[PBE0@PBE] Rb₂HgO₂ [I4/mmm]: theoretical direct band gap = 4.450 eV
[PBEsol] Heusler LiPd2Ge [Fm-3m]: V/N = 13 Å3/atom
[SevenNet-l3i5 (machine-learned potential)] AgCuAl3 [P3m1]: bulk modulus = 85 GPa
[AM05] LiBeAs [P4/nmm], in the unit cell of LiBeP: theoretical direct band gap = 1.262 eV
[LDA (VWN)] GaBP₂ [P3m1] (remark: doubtful: the gap is so narrow that the bands may be inverted): effective mass of electrons = 0.32 m₀
[LDA (VWN)] half-Heusler ScNiSb [F-43m], at 2.5 GPa: theoretical direct band gap = 1.360 eV
[r2SCAN] TaNbGe [P3m1]: elastic Debye temperature θ_D = 237.7 K
[PBEsol] zinc-blende ZnS [F4̄3m] (remark: without LO-TO splitting): highest Γ-point phonon frequency = 280 cm^-1; vs measured: highest zone-centre phonon = 277 cm⁻¹ (Raman scattering at room temperature)
[PBEsol] CaZn₂Sb₂ [P3̄m1], biaxial ε_∥ = -0.5%, (0001) plane: theoretical band gap = 0.0 eV; vs measured: unstrained CaZn2Sb2 (P-3m1): band gap = 0.26 eV (polycrystal, thermal gap from the Seebeck maximum)
[LDA] BaCd₃F₈ [Pm3̄m]: V/N = 14 Å3/atom
[r2SCAN+rVV10] rock-salt CaS, -1% [001] uniaxial strain (remark: doubtful): effective mass of electrons = 0.41 m₀
[PET-OMAD-S (machine-learned potential)] ScAl₃N₄ [Cm]: V/N = 11 Å3/atom
[PBE+D3(BJ)] LaAlGe [I4₁md]: formation energy from the elements = -0.7 eV/atom
[r2SCAN] HfZrNb2N4 [P-6m2] (remark: without LO-TO splitting): highest Γ-point phonon frequency = 643 cm^-1
[PBEsol] Zn₂SO [P4̄m2]: G_H = 34.93 GPa, Young's modulus (Voigt–Reuss–Hill average) = 94.19 GPa, highest phonon frequency at q = 0 for the cell used in the calculation = 426.5 cm^-1, Hill-averaged Poisson ratio = 0.348, longitudinal acoustic velocity (polycrystalline average) = 5.539 km s⁻¹, transverse sound velocity v_t of the polycrystalline aggregate = 2.674 km s⁻¹
[r2SCAN] RbKMg₂F₆ [Fm3̄m] (remark: doubtful): directional harmonic mean hole mass ⟨1/m_h*⟩⁻¹ = 2.539 m₀
[PBE+D3] BP [Fm3̄m]: density of states within about 0.2 eV of the Fermi energy = 0.372 states/eV per atom, avg. Fermi velocity v_F = 10.89 10⁵ m/s, energy relative to wurtzite = 1057 meV/atom
[HSE06@PBE] rock-salt SrO [Fm-3m], -3% biaxial strain in the (001) plane: theoretical band gap = 4.9 eV; vs measured: unstrained SrO (Fm-3m): band gap = 5.7 eV
[LDA] HfAl2 [P6/mmm]: avg. Fermi velocity v_F = 5.812 10⁵ m/s
[GW (G₀W₀@PBE)] zinc-blende SiGe, biaxial ε_∥ = -1.6%, (001) plane: theoretical band gap = 0.8 eV; vs measured: Si0.5Ge0.5 (alloy, amorphous): optical gap = 1.43 eV (film, hydrogenated a-Si,Ge:H, about 50 at.% Ge, magnetron sputtered, Tauc plot)
[PBEsol] Zr2RuC [P63/mmc]: room-temperature resistivity = 63 uOhm cm
[PBEsol] YNi₂P₂ [I4/mmm]: V/N = 14 Å3/atom
[PBE] NaBiSe₂ [R3̄m], in the unit cell of NaInSe₂: effective mass of electrons = 0.17 m₀
[GLLB-SC] delafossite AgInO₂, (0001) in-plane biaxial strain of +3.6%, no out-of-plane cell relaxation (remark: doubtful): directional harmonic mean hole mass ⟨1/m_h*⟩⁻¹ = 1.869 m₀